We ran optB88-vdW on S (C2) and found that its V/N is 24.0 A^3/atom. Experiment gives S (Fddd) a volume of 25.32 Å³/atom (diffraction). When the (100) surface of Sr2HfSnO6 (I4/m) (8.7 Å film) is calculated with GGA-PBE, the mean NN distance is 2.123 Å, the distance between the top and bottom atomic planes of the slab is 7.879 Å and the shortest interatomic distance is 1.935 Å. We ran MACE-MPA-0 (machine-learned potential) on a neutral missing N atom (VN) (site 1 of 2) in Hf<sub>4</sub>AlN<sub>3</sub> (P6<sub>3</sub>/mmc) (supercell size: 48 atoms, reference: pure elements) and found that its E<sub>form</sub> is 3.66 eV. When ordered AlAs<sub>0.6</sub>Sb<sub>0.4</sub> (R3m) is calculated with PBEsol0, the calculated electronic band gap is 1.80 eV.